First-principles data

Cs2Ni2As2O3(AsO4)2 (P1) | r2SCAN+U | calculated smallest direct gap 2.32 eV
Sr2CoPoO6 (P21/c) | r2SCAN+U | ρ 6.68 g/cc | energy relative to competing phases 20 meV per atom
Cs2In2IBr5 (I4) | r2SCAN+rVV10 | volume 38.0 Å3/atom
chalcopyrite TlCuS2 (I-42d) | r²SCAN | shear modulus G 23 GPa | elastic modulus 62 GPa
KNiO3 (P63/mmc) | r²SCAN | volume 13.7 Å3/atom
Sc3SnB4 (P-6m2) | PBE | formation energy per atom -0.76 eV/atom
Mn2Hf3Ta2O13 (C2/m) | PBE | volume 13.8 Å3/atom
Ag3CrO4Cl (P4/nmm) | r2SCAN+rVV10 | volume 15.5 Å3/atom [measured: volume = 16.10 Å³/atom (293 K, diffraction)]
ZnMnF4 (P2/c) | r2SCAN+U | calculated smallest direct gap 3.28 eV
Co3Mo2Br12 (P31m) | r2SCAN+U+rVV10 | formation energy per atom -0.78 eV/atom
Li2AlGe (F-43m) | PBE | formation energy per atom -0.15 eV/atom
CsTaOF4 (P4/m) | r2SCAN+rVV10 | net spin moment 0.00 μ_B/atom
VO (Pbcm), element: V | PBEsol+U+V (U and V by linear response) | maximum atomic moment m_max within PBEsol+U+V 2.20 μ_B
NiReO4 (Cmmm) | PBE | net spin moment 0.00 μ_B/atom
wurtzite GaAs (P63mc) | r²SCAN | volume 22.8 Å3/atom [measured: GaAs (F-43m): volume = 22.59 Å³/atom (diffraction)]
K3CrCl5 (C2/c) | r2SCAN+U+rVV10 | formation energy per atom -1.92 eV/atom
icosahedral boron arsenide (B6As) | diffusion Monte Carlo on cohesion (with LDA's fixed nodes, against r2SCAN+rVV10) | cohesive energy correction ΔE_coh from diffusion quantum Monte Carlo -0.22 eV/atom
hexagonal LaBr3 (P6_3/m) | r2SCAN+rVV10 | ρ 5.08 g/cc | energy relative to competing phases -267 meV per atom | atomisation energy per atom 4.47 eV/atom [measured: density = 5.1 g/cm³, cohesive energy = 4.32 eV per atom (heats of formation)]
CrAsO4 (I4_1md), start: HSE06 | DFT (HSE06) | bandgap of the HSE06 calculation used as input to G0W0 2.11 eV
Cu2ThSe3 (C2/m) | r2SCAN+rVV10 | volume 21.0 Å3/atom
Sr3CaMn2FeO10 (I4mm) | r²SCAN (remark: the magnetic order is undecided) | maximum local magnetic moment 2.99 μ_B | spontaneous magnetization 0.14 T | absolute value of the spin polarization at EF 2 % | energy gain of the FM state over the most stable alternative spin configuration -4 meV per magnetic atom
WMoC (Pca21) | r²SCAN | shear modulus G 166.8 GPa | elastic modulus 428 GPa
BaPd2Bi2 (P2_1/m) | r²SCAN | net spin moment 0.00 μ_B/atom
Ag2MgO2 (P41212) | HSE06 | calculated smallest direct gap 1.79 eV | ρ 6.27 g/cc | energy relative to competing phases 65 meV per atom
chalcopyrite BeSiP2 | r2SCAN with spin-orbit coupling | valence-band-edge valley splitting calculated with r²SCAN 0.000 meV
ZnBr2 (R-3m) | HSE06 | calculated E_gap 4.42 eV
ordered LiC6I0.5Cl0.5 (P3) | r2SCAN+rVV10 | formation energy per atom -0.41 eV/atom
NaMn2F6 (P1) | r2SCAN+U (remark: the magnetic order is undecided) | maximum local magnetic moment 3.87 μ_B | spontaneous magnetization 0.87 T | absolute value of the spin polarization at EF 100 % | energy gain of the FM state over the most stable alternative spin configuration 3.9 meV per magnetic atom
Ba(OH)2·3H2O (Pm) | HSE06 | calculated E_gap 6.69 eV
Li2FeF4 (I4/mmm) | r2SCAN+U | formation energy per atom -2.84 eV/atom
Na2PbI4 (I4/mmm) | r²SCAN | net spin moment 0.00 μ_B/atom
MnCo2B3 (Pnma) | r²SCAN | formation energy per atom -0.30 eV/atom